Crystal & Symmetry & System & Functional & Remark & Formation energy per atom [eV/atom] & measured \\
\hline
C$_2$SiTi & R3m & - & r2SCAN-L & - & -0.20 & - \\
intermetallic MnPt$_7$ & R$\bar{3}$m & - & PET-OMat-S (machine-learned potential) & - & -0.19 & - \\
Al$_2$As$_3$Ga$_2$P & P3m1 & - & PBEsol & - & -0.40 & - \\
TiWNiAl5 & P2 & - & LDA & doubtful: it includes the strain energy of another functional's geometry & -0.27 & - \\
intermetallic MnCo$_2$Sn & I4/mmm & - & PBEsol & not the ground state & -0.05 & MnCo2Sn (Fm-3m): formation enthalpy -62.41 kJ/mol, or -0.1617 eV/atom (powder, 298 K, high-temperature direct synthesis calorimetry) \\
MnRh2Sb & I4/mmm & - & OFR2 & - & -0.36 & - \\
intermetallic Cu$_3$PtZn & C2/c & - & r2SCAN & - & -0.20 & - \\
HfSnS$_4$ (hafnium tin sulfide) & P2/m & - & SOGGA & doubtful: it includes the strain energy of another functional's geometry & -0.95 & - \\
Pt5S5O3 & Cm & - & PBEsol & - & -0.31 & - \\
Ag$_2$CdSe$_2$SiTe$_2$ & Cm & - & HSE06 & - & -0.37 & - \\
CrTiTaC3 & Imm2 & - & r2SCAN & - & -0.59 & - \\
GeK$_2$Rb$_2$SiZn$_2$ & Cm & Cm order with 67% unlike pairs & PET-MAD-S 1.6 (machine-learned potential) & - & -0.15 & - \\